First-principles data

| compound | symmetry | system | functional | remark | volume per atom [Å³ per atom] | experiment |
|---|---|---|---|---|---|---|
| AuSi$_4$P$_2$ | C2/m | - | DFT-PBEsol | - | 17.4 | - |
| Nb5Cr | Cmmm | - | SevenNet-l3i5 (machine-learned potential) | - | 17.5 | - |
| C$_{26}$H$_{26}$S$_2$ | P$\bar{1}$ | pressure: 2 GPa | rVV10 | doubtful: the cell isn't fully relaxed | 8.1 | C26H26S2 (P-1) at ambient pressure: volume 9.44 Å³/atom (120 K, diffraction) |
| TaNbMo$_{12}$ | R$\bar{3}$ | -0.75% isotropic strain within the (0001) plane | DFT-r2SCAN | - | 15.8 | - |
| PtZr$_3$S$_6$Se$_2$ | R$\bar{3}$m | - | DFT-PBEsol | - | 22.2 | - |
| PbMgSe$_2$ | Pmmn | - | vdW-DF3-opt2 | - | 28.8 | - |
| TaV$_2$W$_2$Si$_{10}$ | I4/mmm | - | DFT-r2SCAN | - | 13.3 | - |
| LaYAl2O6 | Imm2 | +0.8% uniaxial strain along [100] | PET-OMat-S (machine-learned potential) | - | 10.9 | - |
| Ti3TaRu3Co | P4mm | - | DFT-PBEsol | - | 14.1 | - |
| Y3Co3In | Cmcm | - | DFT-HSE06 | doubtful: it relaxed to a cell whose proportions differ from the given one's by over 8% | 21.9 | - |
| WCu$_6$Al$_5$ | Cmmm | - | DFT-r2SCAN | - | 13.2 | - |
| ScCrB4 | Cmmm | - | PET-OMat-S (machine-learned potential) | - | 9.0 | - |
| USbTe | P4/nmm | - | DFT-r2SCAN | - | 29.3 | volume 28.15 Å³/atom (diffraction) |
| Ag$_3$Cu$_4$ | I4/mmm | - | EAM (force field) | doubtful: it relaxed to a cell whose proportions differ from the given one's by over 8% | 14.0 | - |
| HfTiGe$_2$O$_8$ | I$\bar{4}$ | - | vdW-DF2 | - | 10.7 | - |
| rhombohedral graphite (carbon) | - | pressure: 8 GPa | GFN1-xTB (tight binding) | - | 7.4 | C (R-3m) at ambient pressure: volume 8.74 Å³/atom (diffraction) |
| AlNbO$_4$ (aluminum orthoniobate) | Cmcm | - | DFT-PBEsol | - | 11.8 | - |
| VRuCoPd | Pmmm | - | PET-OMat-S (machine-learned potential) | - | 13.1 | - |
| Tl$_2$NbSCl$_5$ | I4mm | - | rMS-RPBEl | doubtful: it relaxed to a cell whose proportions differ from the given one's by over 8% | 34.7 | - |
| In4GaSb5 | R-3m | - | DFT-PBEsol | - | 26.6 | - |
| ZnBi$_2$O$_6$ | C2/m | - | DFT-PBEsol | - | 13.4 | - |
| Nd$_2$CuO$_4$ (neodymium copper oxide) | I4/mmm | - | PET-OMat-S (machine-learned potential) | - | 13.9 | volume 13.45 Å³/atom (20 K, diffraction) |
| tetragonal barium tungsten oxide | - | -2.25% isotropic strain within the (001) plane | PET-OMat-S (machine-learned potential) | - | 17.3 | - |
| A15 vanadium-gallium | Pm$\bar{3}$n | magnetic moments reversed on every other (111) plane | DFT-PBEsol | - | 13.2 | - |